Task: estimate the DFT-PBEsol result for FeRu₄In₅ in P4/mmm, No. 123.
Answer: atomic volume 16.1 Å³/atom

Q: What does optB86b-vdW give for YbSe in Pm3̄m, No. 221?
A: The atomic volume is 22.5 Å³/atom.
As measured, YbSe (Fm-3m) has a volume of 22.67 Å³/atom (diffraction).

Q: What does DFT-PBEsol give for Rb₂SnSb₂ in Ibam, No. 72?
A: The atomic volume is 42.3 Å³/atom.

Task: estimate the PET-OMat-S (machine-learned potential) result for MnAg₅ in Amm2, No. 38 (remark: not the ground state).
Answer: atomic volume 17.5 Å³/atom

Task: estimate the SevenNet-l3i5 (machine-learned potential) result for SrScSb in I4/mmm, No. 139.
Answer: atomic volume 30.3 Å³/atom

Task: estimate the vdW-DF2 result for Fr₃RbCu₄ in Pmmm, No. 47 (-1% biaxial strain in the (001) plane).
Answer: atomic volume 44.6 Å³/atom

Q: What does SevenNet-0 (machine-learned potential) give for VFe₂C in Pna2₁, No. 33 (-2.25% uniaxial strain along [100])?
A: The atomic volume is 9.9 Å³/atom.

Q: What does DFT-PBEsol give for NaGaBi in C2/m, No. 12 (remark: doubtful)?
A: The atomic volume is 28.4 Å³/atom.

Task: estimate the DFT (r2SCAN) result for Ca₄N₂Se in Cmcm, No. 63 (at 5 GPa).
Answer: atomic volume 18.6 Å³/atom

Task: estimate the HSE06+D3(BJ) result for HfV₂SnS₈ in P2/m, No. 10 (no spin).
Answer: atomic volume 18.7 Å³/atom

Task: estimate the hybrid DFT (HSE06) result for Hf₄Mo in C2/m, No. 12.
Answer: atomic volume 21.1 Å³/atom

Q: What does DFT (LDA) give for CsMg4PAs2 in P4/mmm?
A: The atomic volume is 24.6 Å³/atom.